Calculated properties

1. HfTi2C3 in P3m1: MACE-MPA-0 (machine-learned potential) bulk elastic modulus 167 GPa
2. SrCuO₆I in P312: r2SCAN meta-GGA lowest zone-center optical phonon frequency (negative if imaginary) 124.0 cm-1
3. VAuAl in P6₃/mmc: r²SCAN+rVV10 (remark: not the ground state; doubtful: it includes the strain energy of another functional's geometry) E_f -0.4 eV per atom
4. TiAuZn₂ in P4/mmm: SevenNet-0 (machine-learned potential) C44 31.22 GPa, Poisson's ratio (Voigt–Reuss–Hill average) 0.374
5. Nb₃Co₂Cu in P3̄m1: r2SCAN meta-GGA (remark: without LO-TO splitting) ω_max(Γ) 256 cm-1
6. CsGeP in P3m1: PET-OMat-S+D3(BJ) (machine-learned potential) (remark: without LO-TO splitting) ω_max(Γ) 319 cm-1
7. VRh₃ in Pm3̄m, +2.4% uniaxial deformation along [001]: HISS (remark: without LO-TO splitting) ω_max(Γ) 260 cm-1
8. ordered Mg₀.₅Zn₀.₅KHF₂ in I4/mmm: GGA-PBEsol effective mass of electrons 0.68 m_0
9. Cs₂PbF₆ in P3̄m1: DFT-LDA Debye temperature derived from elastic moduli 200.0 K
10. ordered AuTlI₁.₅Br₂.₅ in P1: rVV10 (remark: without LO-TO splitting) ω_max(Γ) 216 cm-1
11. YAgTe₂ in P3̄m1: SCAN volume 28 Å³/atom
12. calcite lutetium borate in R3̄c: GGA-PBEsol C44 69.22 GPa, Poisson's ratio (Voigt–Reuss–Hill average) 0.314, polycrystalline longitudinal sound velocity 5.936 km s⁻¹, transverse elastic wave velocity in the polycrystal 3.092 km s⁻¹, Debye temperature derived from elastic moduli 459.8 K
13. InSbS4 in C2/m: r2SCAN meta-GGA transverse elastic wave velocity in the polycrystal 1.966 km s⁻¹, Debye temperature derived from elastic moduli 224.2 K
14. zinc oxide (ZnO) in R3m: HSE06 hybrid DFT volume 12 Å³/atom [lab value: ZnO (P63mc): volume 11.80 Å³/atom (diffraction)]
15. titanium diselenide (TiSe₂) in R3m: HSE06+D3(BJ) volume 21 Å³/atom [lab value: TiSe2 (P-3m1): volume 21.60 Å³/atom (diffraction)]
16. Pb₂BiNbO₆ in C2/m: optB86b-vdW (remark: doubtful: it includes the strain energy of another functional's geometry) E_f -1.8 eV per atom
17. ordered MgSn₀.₅Ge₀.₅As₂ in I4̄, keeping the Cd₂SnGeAs₄ lattice: r2SCAN meta-GGA (remark: without LO-TO splitting) ω_max(Γ) 287 cm-1
18. Zn₃Al in P6̄m2: HSE06 hybrid DFT E_f 0.0 eV per atom
19. Zr₂Sn in I4/mcm: GGA-PBEsol average DOS within approximately ±0.2 eV of the Fermi level 0.536 states/eV per atom, G_VRH 68.89 GPa, Young's modulus E in the Hill approximation 171.5 GPa, C11 175.9 GPa, C12 72.75 GPa, C13 75.06 GPa
20. V₄InSnC₂ in P6̄m2: r2SCAN meta-GGA (remark: without LO-TO splitting) ω_max(Γ) 662 cm-1
21. Rb₂NaTlI₄ in P2/m: GGA-PBEsol mh* (harmonic average over directions) 1.114 m_0, G_VRH 6.23 GPa, Young's modulus E in the Hill approximation 16.27 GPa, Poisson's ratio (Voigt–Reuss–Hill average) 0.306, polycrystalline longitudinal sound velocity 2.247 km s⁻¹
22. ordered Ga₀.₅Al₀.₅P in P2₁/m: PET-OMAD-S (machine-learned potential) volume 20 Å³/atom
23. ordered MgHf₀.₅Zr₀.₅N₂ in P2/m, +3.6% (010) biaxial strain: HSE06 hybrid DFT calculated direct band gap 1.972 eV
24. Ta2Ge in I4/mcm: PET-OMAD-S (machine-learned potential) volume 17 Å³/atom